Benchmark for B2 TiCo

### Shear modulus
| source | value | notes |
|---|---|---|
| revPBE | 68.3 GPa | calculated |
| vdW-DF3-opt2 | 59.2 GPa | calculated |
| HSE06 | 106 GPa | calculated |
| revPBE+D3 | 76.5 GPa | calculated |
| PBE0 | 111 GPa | calculated |
| PBE | 67.25 GPa | calculated |
| LDA | 37.4 GPa | calculated |
| PBEsol | 53.54 GPa | calculated |
| r2SCAN | 90 GPa | calculated |
| SevenNet-0 (machine-learned potential) | 32.15 GPa | calculated |
| HSE06+D3 | 116 GPa | calculated |
| PET-OMat-S (machine-learned potential) | 62.05 GPa | calculated |
| r2SCAN+D3 | 92.1 GPa | calculated |
| HSEsol | 109 GPa | calculated |
| lab | 54 GPa | - |

### Debye temperature
| source | value | notes |
|---|---|---|
| EAM (force field) | 304.5 K | calculated |
| PBE | 446.5 K | calculated |
| SevenNet-0 (machine-learned potential) | 312.5 K | calculated |
| r2SCAN+rVV10 | 516.5 K | calculated |
| PET-OMat-S (machine-learned potential) | 427.9 K | calculated |
| PBEsol | 394.4 K | calculated |
| r2SCAN | 508.1 K | calculated |
| MACE-MPA-0 (machine-learned potential) | 354.3 K | calculated |
| lab | 400 K | from elastic constants, quoted from Siethoff |

### C12
| source | value | notes |
|---|---|---|
| BLYP | 115 GPa | calculated |
| HSE06 | 83.9 GPa | calculated |
| vdW-DF2 | 111 GPa | calculated |
| MACE-MPA-0 (machine-learned potential) | 144.3 GPa | calculated |
| r2SCAN+D4 | 105 GPa | calculated |
| PBE0 | 83.1 GPa | calculated |
| PBEsol | 148.2 GPa | calculated |
| B3LYP | 84.4 GPa | calculated |
| PBE | 119.8 GPa | calculated |
| r2SCAN | 102 GPa | calculated |
| SevenNet-0 (machine-learned potential) | 160.1 GPa | calculated |
| optB88-vdW | 125 GPa | calculated |
| LAK | 81.6 GPa | calculated |
| LDA | 200 GPa | calculated |
| lab | 129 GPa | rectangular parallelepiped resonance |

### Bulk modulus
| source | value | notes |
|---|---|---|
| PBE+D3 | 178 GPa | calculated |
| LAK | 141 GPa | calculated |
| PBE0 | 150 GPa | calculated |
| LDA | 212 GPa | calculated |
| HSE06 | 146 GPa | calculated |
| revPBE | 157 GPa | calculated |
| r2SCAN+D4 | 164 GPa | calculated |
| HSE06+D3 | 169 GPa | calculated |
| optB86b-vdW | 171 GPa | calculated |
| r2SCAN | 160.6 GPa | calculated |
| PBE | 164.3 GPa | calculated |
| HSEsol | 162 GPa | calculated |
| vdW-DF-cx | 177 GPa | calculated |
| PBEsol | 179.6 GPa | calculated |
| lab | 154 GPa | - |

### C44
| source | value | notes |
|---|---|---|
| r2SCAN+D4 | 92.4 GPa | calculated |
| vdW-DF3-opt2 | 63.1 GPa | calculated |
| EAM (force field) | 87.65 GPa | calculated |
| PBE0 | 118 GPa | calculated |
| MACE-MPA-0 (machine-learned potential) | 54.88 GPa | calculated |
| LDA | 59.2 GPa | calculated |
| r2SCAN | 89.8 GPa | calculated |
| HSE06 | 116 GPa | calculated |
| r2SCAN+D3 | 94 GPa | calculated |
| HSEsol | 117 GPa | calculated |
| RPBE | 67.03 GPa | calculated |
| PBE | 66.94 GPa | calculated |
| PBEsol | 64.82 GPa | calculated |
| B3LYP | 97.4 GPa | calculated |
| lab | 68 GPa | rectangular parallelepiped resonance |